HSE06 predicts that Lu at the Y position in M-yttrium tantalate [C2/c, monoclinic] (1/4 substitution) has a computed widest gap near the Fermi level of 5.752 eV and a computed gap between filled and empty levels of 5.752 eV. Measurements on undoped YTaO4 (C2/c) find an optical gap of 5.0 eV (single crystal, absorption edge from Tauc plots of polarized transmittance).
HSE06 predicts that a neutral missing Fe atom (site 2 of 2) in monoclinic KFeSSe [P2, monoclinic] (periodic cell with 48 atoms) has a computed widest gap near the Fermi level of 1.254 eV, a computed gap between filled and empty levels of 0.369 eV, a net spin moment of the cell of 4 μB and a largest spin moment on one atom of 3.665 μB.
MN15 predicts that orthorhombic MgCd<sub>2</sub>ZnTe<sub>4</sub> [Pmm2, orthorhombic] has a computed widest gap near the Fermi level of 2.813 eV and a computed gap between filled and empty levels of 2.813 eV.
HSE06 predicts that Sb at the Cd position in zinc-blende cadmium sulfide [F-43m, cubic] (1/16 substitution) has a computed widest gap near the Fermi level of 1.662 eV and a computed gap between filled and empty levels of 0.000 eV. As measured, undoped CdS (sphalerite, F-43m) has a band gap of 2.42 eV (298 K).